Simulation summary

formula & space group & system & functional & remark & calculated VBM–CBM gap [eV] & experiment \\
\hline
Y2GeSiO7 & Cm, No. 8 & - & WC & - & 4.3 & - \\
MgPb3I8 & P2/m & - & PBE+D3(BJ) & - & 2.4 & - \\
CaB6 (calcium boride) & Pm-3m, No. 221 & (110)-oriented surface, 8.8-Å-thick slab & DFT-PBEsol & - & 0.0 & bulk CaB6 (cubic hexaboride, Pm-3m): band gap = 1.15 eV (single crystal, ARPES combined with RIXS and x-ray absorption) \\
In2AlAs3 & Imm2, No. 44 & (100)-oriented surface, 8.4-Å-thick slab & DFT (LDA) & - & 1.1 & - \\
AlGa3N4 & P-43m, No. 215 & - & GW (G0W0 from PBE) & - & 3.4 & Al0.25Ga0.75N (alloy, amorphous): optical gap = 4.1 eV (film, from transmission cutoff near 300 nm, UV-visible transmission) \\
HfTiS2Se2 & P2/m, No. 10 & two-dimensional crystal, 2 monolayers & DFT (LDA) & - & 0.0 & - \\
MgHg3Te4 & P-43m, No. 215 & - & DFT-PBEsol & doubtful: the gap is so narrow that the bands may be crossed or inverted & 0.1 & - \\
rock salt calcia & Fm-3m, No. 225 & (001)-oriented surface, 14.2-Å-thick slab & HSE06@PBE & - & 4.3 & bulk CaO (Fm-3m): band gap = 7.03 eV \\
3R-molybdenum(IV) sulfide & - & two-dimensional crystal, 3 monolayers & PBE+D3(BJ) & - & 1.0 & - \\
VSe2 (vanadium(IV) selenide) & P-3m1, No. 164 & - & LDA (VWN) & not the ground state & 0.0 & - \\
SrSi2 (strontium disilicide) & P-3m1, No. 164 & (11-20)-oriented surface, 9.9-Å-thick slab & DFT-PBE & - & 0.0 & bulk SrSi2 (P4132): band gap = 0.04 eV (infrared optical conductivity) \\
Ge2SSe & P21/m, No. 11 & two-dimensional crystal, 3 monolayers & HSE06@PBE & - & 1.7 & bulk Ge2SSe (alloy, Pnma): band gap = 1.38 eV (polarised absorption and photoreflectance) \\
Na2MgCl4 & Pbam & (100) surface, 6.9 Å film & HSE06@PBE & - & 5.3 & - \\
CaMoO4 (calcium molybdenum oxide) & - & (001) slab, thickness ≈ 8 Å, S substituted for the outermost O & HSE06@PBE & - & 2.9 & - \\
Nb (niobium metal) & Im-3m, No. 229 & (001)-oriented surface, 8.2-Å-thick slab & r2SCAN+SOC & - & 0.0 & bulk Nb (Im-3m): band gap = 0 eV (a metal, no gap) \\
Ti2N2O & Cmc21, No. 36 & (010)-oriented surface, 12.1-Å-thick slab & PBEsol+U & - & 2.2 & - \\
K4ZnAs2 & R-3m & - & PBE0@PBE & - & 2.1 & - \\
TiGeO4 & Cmmm, No. 65 & (010)-oriented surface, 16.3-Å-thick slab & DFT-HSE06 & - & 2.6 & - \\
TaTi & Pm-3m, No. 221 & - & DFT-r2SCAN & - & 0.0 & - \\
Li2AgSb & F-43m & - & DFT-r2SCAN & - & 0.7 & - \\
In2AlAsSb2 & Cm, No. 8 & - & r2SCANh & - & 1.0 & - \\
CdZn2Se3 & Imm2, No. 44 & (010)-oriented surface, 18.7-Å-thick slab & PBE0@PBE & - & 2.7 & - \\
anatase HfO2 & I41/amd & (001) surface, 13.2 Å film & HSE06@PBE & - & 5.4 & bulk HfO2 (monoclinic, P21/c): band gap = 5.7 eV \\
AlBAsSb & R3m & (11-20) surface, 3.9 Å film & r2SCAN+D3(BJ) & - & 1.5 & - \\
MoSi2-type Au2Al & - & (001)-oriented surface, 17.5-Å-thick slab & DFT-PBE & - & 0.0 & bulk Au2Al (phase not stated): band gap = 0 eV (metallic, no gap) \\
CuPt-ordered InGaSb2 & R3m & (11-20) surface, 6.8 Å film & DFT-PBE & - & 0.2 & bulk Ga0.5In0.5Sb (alloy, F-43m): band gap = 0.43 eV \\
Hf2ZrS6 & R-3, No. 148 & two-dimensional crystal, 2 monolayers & PBE+D3(BJ) & - & 1.1 & - \\
β-gallia & C2/m, No. 12 & (100)-oriented surface, 11.9-Å-thick slab & DFT-PBE & - & 2.3 & bulk Ga2O3 (β, C2/m): optical gap = 4.7 eV (single crystal, (100) face, UV transmission) \\
gamma-gallium(II) selenide & - & - & HSE06@PBE & - & 1.4 & band gap = 2.1 eV (Photoluminescence) \\
Ge5SiP6 & Cm, No. 8 & two-dimensional crystal, 1-layer & DFT (LDA) & - & 1.6 & - \\
CdI2-type hafnium(IV) selenide & - & - & PBE+D3(BJ) & - & 0.3 & band gap = 1.13 eV (CdI2 type, indirect, optical absorption) \\
Bi2SSeTe & R3m, No. 160 & two-dimensional crystal, 2 monolayers & HSE06@PBE & - & 0.8 & - \\